First-principles data

## InScBi (P4/nmm)
MACE-MPA-0 (machine-learned potential) results
formation energy per atom: -0.34 eV/atom

## SnGeBi$_4$Se$_8$, nanosheet
HSEsol results
remark: doubtful
EA: 5.83 eV

## Nb$_2$Os$_3$Sn$_2$ intermetallic (R3m, rhombohedral)
PET-OMat-S (machine-learned potential) results
formation energy per atom: -0.06 eV/atom

## titanium aluminum carbide (Ti$_2$Al$_2$C$_3$) (C2/m, monoclinic)
MS-PBEl results
DOS within ~0.2 eV of E$_F$: 0.342 states/eV per atom

## C$_{14}$H$_{14}$N$_4$O$_6$ (P$\bar{1}$, triclinic), ε_[100] = +1.5%, uniaxial
r²SCAN+rVV10 results
mean atomic volume: 8.6 Å³/atom
experiment: unstrained C14H14N4O6 (P-1): volume 9.58 Å³/atom (150 K, diffraction)

## strontium ruthenium iron oxide (SrRuFeO$_6$) (P$\bar{3}$1c, trigonal), (0001) biaxial strain, ε = -1.5%
DFT-PBEsol results
remark: doubtful
magnetic moment: 0.00 Bohr magnetons per atom

## CO$_2$ phase III
rVV10 results
effective mass of electrons: 0.71 m₀

## BaSr$_5$Au$_4$Zn$_4$As$_8$ (C2/m, monoclinic), at 0.5 gigapascals
DFT (r2SCAN) results
mean atomic volume: 24.2 Å³/atom